## body-centered tetragonal In, at a pressure of 0.5 GPa
DFT-PBEsol results
basal-plane ρe-ph at 300 K: 7.065 μΩ cm
ρph(300 K) along c: 7.601 μΩ cm
electron-phonon mass enhancement parameter λ: 0.884
mean free path of electrons at 300 K: 9.939 nm
observed: In (I4/mmm) at ambient pressure: resistivity = 8.33 μΩ cm (in the basal plane, 298 K); In (fct, I4/mmm) at ambient pressure: electron–phonon coupling constant = 0.834 (tunnelling spectroscopy); In (tetragonal, I4/mmm) at ambient pressure: resistivity = 8 μΩ cm (single crystal, along c, 298 K)

## AlBP2 [P3m1], uniaxial [1-100] strain of +3%
PBEsol on HSE06 bands+SOC results
electron mobility (directional average, 300 K): 584.2 cm²/Vs
electron mobility μe in the loading direction at T = 300 K: 659.6 cm²/Vs
average electron mobility perpendicular to the stress at 300 K: 546.5 cm²/Vs
hole mobility μh at 300 K (averaged over directions): 363.5 cm²/Vs
hole mobility parallel to the applied stress at 300 K: 183.3 cm²/Vs
average hole mobility perpendicular to the stress at 300 K: 453.6 cm²/Vs

## MgZnF4 [I41md]
DFT-PBEsol results
mass per unit volume: 4.064 g/cm³
mean NN distance: 2.000 Å
a-axis length: 6.610 Å
lattice parameter c: 6.197 Å
mean bond length at the Mg site for 6-fold coordination: 1.997 Å
mean bond length at the Zn site for 6-fold coordination: 2.037 Å

## NaN3 [R-3m], +3% strain along [11-20], no Poisson relaxation
DFT (r2SCAN) results
computed direct gap Eg,dir: 4.850 eV

## GaBNP [P3m1], under biaxial strain of -3% in the (0001) plane
DFT-PBEsol results
a-axis length: 3.084 Å
lattice parameter c: 5.391 Å
mass per unit volume: 4.694 g/cm³
mean NN distance: 1.749 Å
shortest P nearest-neighbour distance: 1.932 Å
longest P bond length in the first coordination shell: 1.932 Å

## AuK2P [Cmcm]
DFT-PBEsol results
mass per unit volume: 4.653 g/cm³
mean NN distance: 2.833 Å
a-axis length: 9.729 Å
lattice parameter b: 7.358 Å
lattice parameter c: 6.105 Å
average of the 2 shortest interatomic distances from the Au site: 2.390 Å
observed: a = 9.787, b = 7.395, c = 6.168 Å (diffraction, on the paper's own axes)

## purple plague (AuAl2) [Fm-3m]
PET-OMAD-S (machine-learned potential) results
GH: 36.28 GPa
isotropic Young's modulus in the Voigt–Reuss–Hill (VRH) scheme: 97.28 GPa
elastic modulus C11: 133.2 GPa
elastic modulus C12: 85.83 GPa
elastic modulus C44: 48.32 GPa
polycrystalline Poisson's ratio ν (Hill average): 0.340

## rock-salt TiN
DFT-PBEsol results
highest Γ-point phonon frequency of the simulation cell: 559.7 cm^-1
polycrystalline Poisson's ratio ν (Hill average): 0.241
longitudinal sound velocity vl (polycrystalline): 9.982 km s⁻¹
transverse wave speed cT in a polycrystalline solid: 5.832 km s⁻¹
Debye temperature (elastic): 915.5 K
observed: Poisson's ratio = 0.25, longitudinal speed of sound = 9.4 km/s (Brillouin scattering), transverse speed of sound = 5.72 km/s (Brillouin scattering), Debye temperature = 636 K (B1, calorimetric, computed per mole of metal atoms, not per mole of all atoms, low-temperature specific heat)

## sphalerite ZnSe, under biaxial strain of +1% in the (111) plane
DFT-PBEsol results
remark: without LO-TO splitting
highest Γ-point phonon frequency: 209 cm^-1
observed: unstrained ZnSe (zinc blende, F-43m): highest zone-centre phonon = 205 cm⁻¹ (powder, 300 K, Raman scattering)

## NbTiCN [I4_1md]
DFT-PBE results
atomic volume: 10.6 Å^3/atom

## NaHF2 [I4/mcm]
PET-OMAD-S (machine-learned potential) results
incompressibility: 37 GPa

## ordered In0.5Al0.5P [P-4m2], under biaxial strain of +1.6% in the (100) plane
PBEsol on HSE06 bands+SOC results
electron mobility (directional average, 300 K): 271.6 cm²/Vs
mean mobility of electrons parallel to the strained plane at T = 300 K: 294.9 cm²/Vs
electron mobility μe normal to the strain plane at 300 K: 225.2 cm²/Vs
hole mobility μh at 300 K (averaged over directions): 228.6 cm²/Vs
average hole drift mobility in the plane of strain at 300 K: 103.9 cm²/Vs
300 K hole mobility in the direction normal to the strained plane: 477.9 cm²/Vs
observed: In0.5Al0.5P (alloy, F-43m): electron mobility = 400 cm²/(V s) (1e+17 carriers per cm³, 300 K, n-type, Se-doped)

## ordered Sc0.5Al0.5N [R3m], uniaxial [1-100] strain of +1%
DFT (r2SCAN) results
remark: doubtful
me*: 1.66 m0

## ordered AlP0.5As0.5 [P3m1]
PBEsol on HSE06 bands+SOC results
electron mobility (directional average, 300 K): 213.8 cm²/Vs
electron mobility perpendicular to the c axis at 300 K: 269.6 cm²/Vs
mobility of electrons parallel to the c axis at T = 300 K: 102.0 cm²/Vs
mean mobility of electrons parallel to the strained plane at T = 300 K: 269.6 cm²/Vs
electron mobility μe normal to the strain plane at 300 K: 102.0 cm²/Vs
hole mobility μh at 300 K (averaged over directions): 237.5 cm²/Vs

## LiC [Immm], under biaxial strain of +1.6% in the (001) plane
DFT-PBEsol results
GH: 28.74 GPa
isotropic Young's modulus in the Voigt–Reuss–Hill (VRH) scheme: 69.45 GPa
strain energy per atom: 2.090 meV per atom
⟨σ∥⟩ (tension positive): 1.941 GPa
polycrystalline Poisson's ratio ν (Hill average): 0.208

## ordered Sn0.375Si0.625 [P-43m]
DFT-PBEsol results
formation energy: 0.13 eV per atom

## Ti [P6/mmm], at a pressure of 3 GPa
DFT-PBEsol results
remark: doubtful: the average over energy may be far from the value at the Fermi level itself, and can even change the other way
electronic DOS in a window of about ±0.2 eV centered on the Fermi energy: 0.954 states/eV per atom

## BaCu2Se2 [I4/mmm]
DFT (r2SCAN) results
formation energy: -1.03 eV per atom

## AlCuAg [P3m1]
PET-OMat-S (machine-learned potential) results
remark: without LO-TO splitting
highest Γ-point phonon frequency: 309 cm^-1

## InAl2N3 [P-3m1]
DFT-PBEsol results
GH: 154.1 GPa
isotropic Young's modulus in the Voigt–Reuss–Hill (VRH) scheme: 377.6 GPa
elastic modulus C11: 460.4 GPa
elastic modulus C12: 133.5 GPa
elastic modulus C13: 85.50 GPa

## ordered ZnS0.5Se0.5 [P3m1], under biaxial strain of +1.6% in the (0001) plane
DFT-PBEsol results
incompressibility: 65 GPa

## Mg2Si [Fm-3m], under biaxial strain of -0.75% in the (001) plane
B3LYP results
computed direct gap Eg,dir: 3.108 eV
observed: unstrained Mg2Si (Fm-3m): smallest direct gap = 2.17 eV (roughly, at 77 K, by reflectivity)

## AlAs [F-43m], in the unit cell of AlP
DFT-PBEsol results
remark: without LO-TO splitting
highest Γ-point phonon frequency: 404 cm^-1
observed: unstrained AlAs (zinc blende, F-43m): highest zone-centre phonon = 363 cm⁻¹ (Raman)

## IrCu [P-6m2]
PET-MAD-S 1.6 (machine-learned potential) results
formation energy: 0.09 eV per atom

## HfO2 [P3_221]
r²SCANh results
computed bandgap: 5.76 eV
observed: HfO2 (phase not stated): band gap = 5.6 eV (approximate, gate dielectric)

## GaYN2 [P-4m2]
GW (G₀W₀@PBEsol) results
computed bandgap: 1.28 eV

## wurtzite AlN [P6_3mc], under biaxial strain of +2% in the (0001) plane
DFT-PBEsol results
lowest q = 0 optical phonon frequency ν_opt (minus sign if imaginary): 241.1 cm^-1
orientation-averaged phonon thermal conductivity at 300 K: 253.0 W/m·K
lattice thermal conductivity κ⊥ (normal to c) at 300 K: 257.7 W/m·K
κL along the c axis at 300 K: 243.7 W/m·K
lattice thermal conductivity (κxx + κyy + κzz)/3 at 300 K with one isotope per element: 253.2 W/m·K
observed: unstrained AlN (P63mc): thermal conductivity = 170 W/(m K) (manufacturer's data), thermal conductivity = 170 W/(m K) (packaging ceramic); unstrained AlN (wurtzite, P63mc): thermal conductivity = 2.85 W/(cm K) (300 K, highest measured value)

## ordered Si0.5Sn0.5 [P-6m2], under biaxial strain of +0.75% in the (0001) plane
DFT (r2SCAN) results
computed bandgap: 0.26 eV

## Au2CuIn [P-6m2]
DFT (r2SCAN) results
electronic DOS in a window of about ±0.2 eV centered on the Fermi energy: 0.268 states/eV per atom
free-carrier plasma energy averaged over all directions: 6.797 eV
basal-plane Drude plasma energy ħω_p: 6.595 eV
ħω_p,c: 7.185 eV
directionally averaged resistivity–mean free path product: 12.21 10⁻¹⁶ Ω m²
resistivity–mean free path product in the basal plane: 12.14 10⁻¹⁶ Ω m²

## chalcopyrite GaLiTe2 [I-42d]
GLLB-SC results
computed bandgap: 2.76 eV
observed: band gap = 2.41 eV

## Al2InAs3 [P3m1]
PET-OMat-S+D3(BJ) (machine-learned potential) results
atomic volume: 24.6 Å^3/atom

## L12 SnPt3
PET-OMAD-S (machine-learned potential) results
remark: without LO-TO splitting
highest Γ-point phonon frequency: 171 cm^-1